Computed values

InSb-IV (Cmcm) / r²SCAN+rVV10 / shear modulus: 21 GPa / Young's modulus: 55 GPa [observed: InSb (F-43m): shear modulus = 22.1 GPa (isotropic average of measured elastic constants); InSb (zincblende, F-43m): Young's modulus = 61.9 GPa (isotropic polycrystal average)]
MgTaVCoIr2Sb3 (Cm) / r²SCAN / shear modulus: 71 GPa / Young's modulus: 185 GPa
Cu2CdSnTe3S (Cm) / r²SCAN+rVV10 / shear modulus: 21 GPa / Young's modulus: 56 GPa
2H delafossite cuprous chromite / r²SCAN+U / shear modulus: 57 GPa / Young's modulus: 155 GPa
K2SnSbCl (P3m1) / r²SCAN+rVV10 / shear modulus: 15 GPa / Young's modulus: 37 GPa
ZnCoMn5N7 (Cm) / r²SCAN / shear modulus: 122 GPa / Young's modulus: 311 GPa
LiAlGe2Si5As2 (C2/m) / r²SCAN / shear modulus: 36 GPa / Young's modulus: 92 GPa
delafossite CuBO2 / r²SCAN+U / shear modulus: 78 GPa / Young's modulus: 213 GPa
Ag3GeS4 (I-42m) / r²SCAN+rVV10 / shear modulus: 12 GPa / Young's modulus: 35 GPa
K3Pb5ThF17 (P1) / r²SCAN / shear modulus: 19 GPa / Young's modulus: 50 GPa
P4Se3 (Pnma) / r²SCAN+rVV10 / shear modulus: 4 GPa / Young's modulus: 11 GPa
DyTa3S6 (P6322) / r²SCAN / shear modulus: 62 GPa / Young's modulus: 154 GPa
RbWSbO6 (P4122) / r²SCAN / shear modulus: 90 GPa / Young's modulus: 220 GPa
ScTc2 (Fd-3m) / r²SCAN / shear modulus: 35 GPa / Young's modulus: 98 GPa
α-copper molybdate (P-1) / r²SCAN+U / shear modulus: 22 GPa / Young's modulus: 59 GPa
FeTiTaO6 (P42nm) / r²SCAN+U / shear modulus: 109 GPa / Young's modulus: 281 GPa
IrGaGe (C2/m) / r²SCAN / shear modulus: 61 GPa / Young's modulus: 161 GPa
MnPdPt2O6 (P2/m) / r²SCAN+U / shear modulus: 68 GPa / Young's modulus: 180 GPa
HgGa2S2 (P-6m2) / r²SCAN+rVV10 / shear modulus: 16 GPa / Young's modulus: 40 GPa
PtBeSi (Pnma) / r²SCAN / shear modulus: 48 GPa / Young's modulus: 132 GPa
RaCdSiS4 (Ama2) / r²SCAN+rVV10 / shear modulus: 17 GPa / Young's modulus: 43 GPa
TlCuCd2Sb2Se4S2 (I-4) / r²SCAN / shear modulus: 13 GPa / Young's modulus: 33 GPa
Fe2RuTe3Se3 (Pmn21) / r²SCAN+rVV10 / shear modulus: 84 GPa / Young's modulus: 204 GPa
ordered Mg0.2Zn0.8S (Cmc21) / r²SCAN+rVV10 / shear modulus: 31 GPa / Young's modulus: 81 GPa
CsSc(SeO3)2 (Pnma) / r²SCAN+rVV10 / shear modulus: 20 GPa / Young's modulus: 50 GPa
ordered In0.5Ga0.5S (P2/m) / r²SCAN+rVV10 / shear modulus: 20 GPa / Young's modulus: 48 GPa
Ru4AlSi3 (R-3m) / r²SCAN / shear modulus: 121 GPa / Young's modulus: 315 GPa
Re2IrAl2 (I4/mmm) / r²SCAN / shear modulus: 152 GPa / Young's modulus: 383 GPa
Na2N2O3 (P-1) / r²SCAN+rVV10 / shear modulus: 16 GPa / Young's modulus: 43 GPa
MoO3 (molybdenum trioxide) (Pc) / r²SCAN+U / shear modulus: 32 GPa / Young's modulus: 74 GPa
In4AlN5 (Cmc21) / r²SCAN+rVV10 / shear modulus: 67 GPa / Young's modulus: 175 GPa
HgBe4I10 (C2/m) / r²SCAN / shear modulus: 4 GPa / Young's modulus: 9 GPa